With r²SCAN+rVV10, we obtain for NaRhS₂ (P3̄m1) a ρ of 4.51 g/cc, a formation energy with respect to competing phases of -64 meV/atom and an energy of cohesion of 4.21 eV atom⁻¹.
With DFT-r2SCAN, we obtain for Pa₂SiO₇ (I222) an E_form of -3.12 eV atom⁻¹.
With r²SCAN+D3, we obtain for (H₂O₂)(Cl₂)₂ (P2₁/c) an E_form of -0.31 eV atom⁻¹.
Calculations on Cs₃Co₂O₅ (C2/m) with r²SCAN+U yield an E_form of -1.36 eV atom⁻¹.
Calculations on orthorhombic MoO₃ with DFT-r2SCAN yield an ε∞ (r2SCAN) of 4.85. In experiments on it, the electronic permittivity is 5 (300 K, average over directions).
With r²SCAN+rVV10, we obtain for Sc2CS (R-3m) a net spin moment of 0.00 μB per atom.
With r²SCAN+rVV10, we obtain for Np2Se4S (P42/nmc) an atomic volume of 22.5 Å^3/atom.
With r²SCAN+U, we obtain for MgCo₄F₁₀ (C2) an atomic volume of 11.4 Å^3/atom.
Calculations on Rb₃CrI₅F (Pm) with r²SCAN+rVV10 yield a ρ of 4.29 g/cc and an energy of cohesion of 2.97 eV atom⁻¹.
With r²SCAN+rVV10, we obtain for CsBaP₇ (P2₁/m) a ρ of 2.93 g/cc, a formation energy with respect to competing phases of 21 meV/atom and an energy of cohesion of 3.67 eV atom⁻¹.
With a study of an altermagnet's splitting in HSE06 (with r²SCAN's k-mesh correction), we obtain for TaMoO₄ (I4₁md) an average altermagnetic spin splitting (HSE06) of 0.109 eV.
With DFT-PBE, we obtain for CaPtIn₄ (Cmcm) a net spin moment of 0.00 μB per atom.
Calculations on NbSiSe₄Br₄ (P1) (spin-restricted) with r²SCAN+rVV10 yield a theoretical lowest direct bandgap of 1.23 eV.
With r²SCAN+rVV10, we obtain for rock-salt CsF (Fm-3m) a ρ of 4.78 g/cc, a formation energy with respect to competing phases of -358 meV/atom and an energy of cohesion of 3.74 eV atom⁻¹. Experiment gives it a density of 4.6 g/cm³ and a cohesive energy of 169 kcal/mol (six-coordinate structure).
Calculations on AsP (Cmc2₁) with DFT-HSE06 yield a theoretical E_gap of 0.39 eV. As measured, AsP (alloy, Cmce) has a band gap of 0.23 eV (FTIR absorption).
With r²SCAN+U, we obtain for CrF₂ (C2/c) an atomic volume of 13.9 Å^3/atom. As measured, CrF2 (P21/c) has a volume of 12.96 Å³/atom (diffraction).